Computed values

NbO(AsO4) (space group P4/n) was studied in DD-r2SCANH with spin-orbit coupling, where its theoretical band gap equals 5.9 eV.
Within PBEsol, Al5CuW2 (space group P-4m2) is found to have a theoretical band gap of 0.0 eV.
ordered In0.5Al0.5P (space group P-4m2) was studied in r2SCANh, where its theoretical band gap equals 2.4 eV. Measurements on In0.5Al0.5P (alloy, F-43m) find a smallest direct gap of 2.69 eV (film, 5 K).
Within DD-r2SCANH with spin-orbit coupling, InZn2AgTe4 (space group I-42m) is found to have a theoretical band gap of 1.4 eV.